At the HSE06@PBE level, Mg4HfSiO8 (C2/m) shows a calculated band gap of 5.17 eV.
At the GGA-PBEsol level, SnGe3O8 (P2) (+2% uniaxial strain along [001], other dimensions held) shows a mean distance to the nearest neighbour of 1.901 Å, a shortest distance from O to its first shell of neighbours of 1.871 Å and a longest distance from O to its first shell of neighbours of 2.100 Å.
According to r²SCAN, magnesium hafnate (Pm-3m, #221) has a volume of 13.2 Å³/atom.
Measurements on NbN (Fm-3m) find a volume of 10.50 Å³/atom (diffraction). According to GGA-PBEsol, niobium nitride (Fm-3m, #225) has a volume of 10.5 Å³/atom.
At the SevenNet-l3i5 (machine-learned potential) level, Sr2HfNbO6 (P4/mmm, #123) shows a lowest optical phonon at the zone centre (negative if imaginary) of -121.5 cm⁻¹.
At the LDA level, a 2D slab of In3GaSe3S (under an in-plane biaxial strain of -1.2%) shows a mean distance to the nearest neighbour of 2.489 Å, a height between the outermost atoms of 5.249 Å and a longest distance from S to its first shell of neighbours of 2.511 Å.
According to GGA-PBE, TiNb3Li4 (Im-3m, #229) has a density of states within about 0.2 eV of the Fermi level of 0.530 states/eV per atom.
According to SevenNet-0 (machine-learned potential), a 2D slab of cobalt(II) chloride (uniaxial ε = -0.75% along the shortest lattice translation) has a lowest optical phonon at the zone centre (negative if imaginary) of 138.7 cm⁻¹.
At the LDA level, CsKPb2I6 (P4/mmm) shows a calculated smallest direct gap of 1.122 eV.
At the GGA-PBEsol level, TiV2NbO8 (Pm, #6) (-3% strain applied along the [001] axis) shows a longest distance from Nb to its first shell of neighbours of 1.984 Å and a mean transverse strain of 1.243 %.
Experiment gives Zr3O (P6322) a = 5.617, c = 5.185 Å (powder, doped, neutron diffraction). According to GGA-PBE, Zr3O (P6322, #182) has a density of 6.667 g/cm³, a mean distance to the nearest neighbour of 2.277 Å, a lattice constant a of 5.652 Å, a lattice constant c of 5.216 Å and a shortest distance from Zr to another atom of 2.277 Å.
At the HSE06@PBE level, MgCd2SnO4 (Amm2) shows a calculated band gap of 1.46 eV.
At the MACE-MPA-0 (machine-learned potential) level, In2GaAl3N6 (Cm, #8) shows a volume of 12.4 Å³/atom.
At the GGA-PBE level, Ni3PSn2Cl (R3m) (+2% uniaxial strain along [11-20], other dimensions held) shows a density of states within about 0.2 eV of the Fermi level of 0.494 states/eV per atom, an energy relative to the unstrained cell of 1.821 meV/atom and a uniaxial stress, positive in tension of 1.824 GPa.
As measured, unstrained VC (Fm-3m) has a volume of 9.14 Å³/atom (diffraction). According to LDA, rocksalt vanadium carbide (Fm-3m, #225) ((001)-plane biaxial strain: -1%) has a volume of 8.4 Å³/atom.
According to Stillinger-Weber (force field), Zn2SSe (P-4m2) has a volume of 21.5 Å³/atom.
According to GGA-PBE, NdIr3B2 (P6/mmm) has a magnetic moment of 0.56 μB/atom.
According to r²SCAN+rVV10, a 2D slab of WMoS2Se2 (remark: doubtful) has an ionization potential of 5.57 eV.
According to vdW-DF-cx, Bi4SeS5 (P21/m, #11) (remark: doubtful) has a hole mass (harmonic mean over directions) of 0.652 m_e.
According to GGA-PBEsol, Cs2Pb2Cl3Br3 (P-4m2, #115) has a formation energy of -1.47 eV/atom.
According to GGA-PBE, MgZnO2 (Pmn21) (+3% uniaxial strain along [010]) has an electron effective mass of 0.28 m_e.
At the LDA level, zirconium diselenide (P-3m1, #164) (-4.5% uniaxial deformation along [11-20], cell otherwise fixed) (remark: without LO-TO splitting) shows a highest zone-center phonon of 264 cm-1.
At the GGA-PBE level, Ag2TaSbO6 (R-3, #148) shows a lattice constant a of 5.557 Å, a lattice constant c of 13.84 Å, a density of 8.271 g/cm³ and a mean distance to the nearest neighbour of 2.089 Å.
According to HSEsol, InAlO3 (R-3c, #167) has a calculated band gap of 3.65 eV.